Simulation summary

Compound; Space group; System; Functional; Remark; Result; expt.
MgCdZn2Se4; Amm2; -; GGA-PBEsol; without LO-TO splitting; highest zone-center phonon frequency 297 cm-1; -
h-BN; P63/mmc; started as P63/mmc; LDA; -; volume 8.5 Å³/atom; volume 9.04 Å³/atom (diffraction)
tetragonal CoNi2; I4/mmm, No. 139; +1% biaxial strain in the (001) plane; EAM (force field); -; lowest optical phonon at the zone centre (negative if imaginary) 154.1 cm⁻¹; -
monoclinic MgAg2SnSSe3; Cm, No. 8; -; GGA-PBEsol; -; lowest optical phonon at the zone centre (negative if imaginary) 31.90 cm⁻¹; -
L11 PtCu; -; -; GGA-PBEsol; -; "density of states within about 0.2 eV of the Fermi level 0.426 states/eV per atom; mean Fermi velocity 7.407 10⁵ m/s; Drude plasma energy (mean over directions) 7.002 eV; Drude plasma energy (in the basal plane) 7.829 eV; Drude plasma energy (along c) 4.952 eV; resistivity times mean free path, ρλ (mean over directions) 8.257 10⁻¹⁶ Ω m²"; -
Cs2V2TeSSe4; P1; -; N12; doubtful: it relaxed to a cell whose proportions differ from the given one's by over 8%; formation energy -0.75 eV/atom; -
tetragonal Li2LuAlO4; I-42m, No. 121; -; TASK; -; mean electron effective mass 0.49 m_e; -
orthorhombic ZrTiW2N2; Amm2, No. 38; -; optPBE-vdW; -; density of states within about 0.2 eV of the Fermi level 0.701 states/eV per atom; -
orthorhombic V3Mn; Cmmm, No. 65; -; PBEsol+DMFT; -; "largest lasting moment of a d shell in the paramagnet 0.202 μB; largest instantaneous moment of a d shell 1.996 μB; mass enhancement of the quasiparticles 1.296"; -
tetragonal Na2ZnSiSe4; I-42m, No. 121; -; HSEsol; -; calculated smallest direct gap 2.949 eV; -
tetragonal Pt2CdCu; P4mm, No. 99; -; r²SCAN; -; volume 15.2 Å³/atom; -
Si5C3; R3m; -1% uniaxial strain along [0001]; non-SCC DFTB (tight binding); "doubtful: it relaxed to a cell whose proportions differ from the given one's by over 8%; without LO-TO splitting"; highest zone-center phonon frequency 1051 cm-1; -
Al5P2As3; C2; -; SevenNet-0 (machine-learned potential); -; formation energy -0.56 eV/atom; -
orthorhombic Ag8CuNi; Cmmm, No. 65; +1.5% biaxial strain in the (001) plane; PET-OMAD-S (machine-learned potential); -; volume 15.6 Å³/atom; -
tetragonal LaRuNiP2; I-4m2, No. 119; -; GGA-PBEsol; -; "resistivity times mean free path, ρλ (in the basal plane) 13.87 10⁻¹⁶ Ω m²; resistivity times mean free path, ρλ (along c) 18.94 10⁻¹⁶ Ω m²; Poisson's ratio (Hill average) 0.323; longitudinal speed of sound in a polycrystal 5.103 km/s; transverse speed of sound in a polycrystal 2.612 km/s; elastic Debye temperature 342.3 K"; -
trigonal W2TiMoSe8; P3m1, No. 156; -; rVV10; -; formation energy -0.61 eV/atom; -
monoclinic Mg2CdZnSeS3; Pm, No. 6; -; r²SCAN; -; "density 3.567 g/cm³; mean distance to the nearest neighbour 2.422 Å; lattice constant a 6.982 Å; lattice constant b 4.037 Å; lattice constant c 7.017 Å; β of the conventional cell 109.1 °"; -
hexagonal Hf2ZnN; P63/mmc, No. 194; at 4.5 GPa; rev-vdW-DF2; -; calculated band gap 0.00 eV; -
orthorhombic ZrCu2In; Pmmm, No. 47; -; GGA-PBEsol; without LO-TO splitting; highest zone-center phonon frequency 196 cm-1; -
tetragonal Nb5Mo3; P4/mmm, No. 123; at 1.5 GPa; HSE12s; -; volume 16.6 Å³/atom; -
trigonal In2GaTe2Se; P-3m1, No. 164; -; r²SCAN; -; volume 26.8 Å³/atom; -
tetragonal ordered Cs1.5K0.5S; P-4m2, No. 115; -; r²SCAN; -; formation energy -1.23 eV/atom; -
tetragonal Ba2ScNaO4; P4/mmm, No. 123; -; r²SCAN; doubtful; static dielectric constant 26.9; -
orthorhombic Al4GaP3Se3; Pmm2, No. 25; -; evGW0@r²SCAN; -; calculated smallest direct gap 2.193 eV; -